Simulation summary

MoSTe, ultrathin sheet by WC → computed minimum direct band gap 1.415 eV
ilmenite-type SnMnO3 in R-3, no. 148, +0.75% uniaxial strain along [1-100] by DFT (PBEsol) → volume per atom 12.0 Å³ per atom [measured: unstrained SnMnO3 (R-3): volume 12.02 Å³/atom (diffraction)]
Al3NiGd in I4mm, no. 107 by MACE-MPA-0 (machine-learned potential) → E_f -0.57 eV/atom
trirutile VTa2O6, spins ferromagnetic by DFT (PBEsol) → E_f -2.72 eV/atom
HfO2, sheet by PW91 → electron band mass 1.51 mₑ
antiperovskite Ca3SnO in Pm-3m by DFT (PBEsol) → E_f -1.71 eV/atom
SrHfO3 in Imma by DFT (PBEsol) → total (electronic + ionic) dielectric constant 32.2 [measured: SrHfO3 (Pnma): static permittivity 28 (single crystal)]
NiFeB2 in I-4m2, no. 119, +1.2% biaxial strain in the (100) plane by PET-OMat-S (machine-learned potential) → total energy per atom referenced to zero strain 2.969 meV atom⁻¹, mean in-plane stress σ∥ (positive = tensile) 4.912 GPa
Nb3Ta2TiN6 in P3m1, no. 156 by DFT (PBEsol) → volume per atom 10.5 Å³ per atom
LaYAl2O6 in R32, +1% uniaxial strain along [0001] by DFT (PBE) → volume per atom 10.9 Å³ per atom
WVO5 in Amm2, no. 38 by LAK → density of electronic states g(E) within roughly 0.2 eV on either side of the Fermi level 0.175 states/eV per atom, degree of spin polarisation around EF 83.73 %, maximum site-projected spin moment 0.946 Bohr magnetons
HfTiI8 in P2, -0.5% uniaxial strain along [010] by PBE+D3(BJ) → distance from iodine to the furthest atom in its first coordination sphere 2.984 angstrom, mean transverse normal strain 0.101 %
Li2HfMoO6 in R3 by SCAN → hole eff. mass (directional harmonic avg.) 1.954 mₑ
BeS2 in Cccm, no. 66, +3% biaxial strain in the (001) plane by SCAN → volume per atom 21.4 Å³ per atom
Zn5MgO6 in R3, no. 146 by HSE06@PBE → computed minimum direct band gap 2.976 eV
PdTi2ZrSi4 in Pm, no. 6 by PET-OMat-S (machine-learned potential) → volume per atom 15.7 Å³ per atom
wurtzite BN, -3% uniaxial strain along [0001] by HSE06@PBE → computed E_gap 6.70 eV [measured: unstrained BN (adamantine): band gap 6.5 eV (300 K)]
WMg6SO12 in R-3, no. 148 by HSE06@PBE → computed E_gap 5.01 eV
BiCs2SbTe4 in C2/m, no. 12 by DFT (PBEsol) → electron band mass 0.14 mₑ
Pt2Ti2SSe7 in P3m1, no. 156 by GFN1-xTB (tight binding) (remark: doubtful: it relaxed to a cell whose proportions differ from the given one's by over 8%) → density of electronic states g(E) within roughly 0.4 eV on either side of the Fermi level 0.887 states/eV per atom
HfN in P63/mmc, -0.5% biaxial strain in the (0001) plane by PET-OMat-S (machine-learned potential) → volume per atom 11.6 Å³ per atom [measured: unstrained HfN (Fm-3m): volume 11.53 Å³/atom (diffraction)]
TiZnCS in R3m, no. 160 by DFT (PBE) → lowest zone-center optical phonon frequency (negative if imaginary) 98.06 cm^-1
1T-VTe2 in P-3m1, no. 164 by PBE+D3(BJ) → cell parameter a 3.576 angstrom, lattice parameter c 6.360 angstrom, D_calc 7.216 g/cm³, mean NN distance 2.676 angstrom [measured: a = 3.689, c = 6.405 Å (CdI2 type)]
FeCo in C2/m, no. 12, +1.5% uniaxial strain along [010] by DFT (PBE) → net magnetization 2.17 μB/atom [measured: unstrained FeCo (CsCl type (B2), Pm-3m): saturation moment per atom 2.35 μB (atomically ordered)]